| formula | space group | functional | cell volume per atom [Å³ per atom] | experiment |
|---|---|---|---|---|
| B2 La1 N1 Rh2 | I4/mmm | r2SCAN | 13 | - |
| Ge1 Mn1 Nd1 | P4/nmm | r2SCAN | 22 | - |
| Fe2 Ni1 | P-3m1 | r2SCAN | 11 | - |
| LaCu2Ga | R-3m | r2SCAN | 19 | - |
| Y5Re2O12 | C2/m | r2SCAN | 13 | - |
| Au1 Ba1 P1 | P213 | r²SCAN+rVV10 | 25 | - |
| Fe1 Mg6 Mn1 O8 | P4/mmm | r²SCAN+U | 10 | - |
| Cs2CrI4 | I4/mmm | r²SCAN+U+rVV10 | 44 | - |
| Ga1 Mg2 Sr8 | C2/m | r2SCAN | 44 | - |
| Ni2 Sc3 Zr2 | C2/m | r2SCAN | 20 | - |
| InTeI | P21/c | r²SCAN+rVV10 | 39 | volume 38.96 Å³/atom (diffraction) |
| Y3Co8Sn4 | P63mc | r2SCAN | 17 | - |